DFT results

DFT-LDA run on rhombohedral CuO2Sc finished: average volume per atom = 12 Å3/atom [experiment: volume = 12.75 Å³/atom (diffraction)]
WC run on layered lithium cobalt dioxide, at 3 GPa finished: calculated electronic band gap = 1.0 eV
DFT-LDA run on L12 Ga3Sc finished: average volume per atom = 16 Å3/atom [experiment: volume = 17.17 Å³/atom (diffraction)]
PET-OMat-S (machine-learned potential) run on HfPtSi in F-43m, #216, +1.2% biaxial strain in the (001) plane finished: average volume per atom = 19 Å3/atom [experiment: unstrained HfPtSi (Pnma): volume = 15.91 Å³/atom (diffraction)]